Computed values

[the study of doping limits (r2SCAN, against HSE06's band edges)] double perovskite Ca2AlTaO6: n-type doping limit below the conduction-band bottom = 1.00 eV, p-type doping limit above the valence-band top = 1.63 eV
[r²SCAN] CuCdGaS3 (Cm): volume = 20.6 Å³/atom
[r²SCAN] tetragonal Fe5Ni6Ge (P4/mmm): shear modulus = 74 GPa, Young's modulus = 197 GPa
[r²SCAN] ThHf3N5 (Cmcm), (130) surface: surface energy = 1.54 J/m2
[r²SCAN] triclinic Lu17Al6OsO36 (P1): volume = 12.2 Å³/atom
[HSE] triclinic WHg7As16 (P1): calculated band gap = 0.00 eV
[r²SCAN] Ba4CaCrSi8B4O28 (Fmm2), (001) surface (remark: may be polar): surface energy = 1.26 J/m2
[HSE06 with spin-orbit coupling] Bi4O7 (P-1): excess of the least direct gap over the band gap by HSE06 with spin-orbit coupling = 0.13 eV, narrowing of HSE06's band gap by spin-orbit coupling = 0.05 eV
[r²SCAN] hexagonal La10Si8O3 (P6/mmm): shear modulus = 51 GPa, Young's modulus = 127 GPa
[r²SCAN] hexagonal BaIn2O4 (P6322): calculated band gap = 1.84 eV; vs observed: BaIn2O4 (monoclinic, P21/c): band gap 2.8 eV (powder, diffuse reflectance)
[r²SCAN] (01-13)-oriented trigonal Zr2N surface (P-3m1): work function = 3.39 eV
[r2SCAN+rVV10] CuTaS3 (Pnma), (101) surface: surface energy = 0.46 J/m2
[HSEsol] tetragonal In7AlAs8S32 (I-4): volume = 25.1 Å³/atom
[r2SCAN+rVV10] trigonal NiGa2Se4 (P-3m1): shear modulus = 23 GPa, Young's modulus = 59 GPa
[r²SCAN] monoclinic Hf6C5 (C2/m), bromine at an interstitial site: binding energy of one added Br atom = -1.10 eV, volume that one added Br atom takes up = 15.7 Å³, change of the cell's net moment with one Br atom added = 0.00 μB
[r²SCAN] orthorhombic SrCaAu2 (Pmma): shear modulus = 19 GPa, Young's modulus = 51 GPa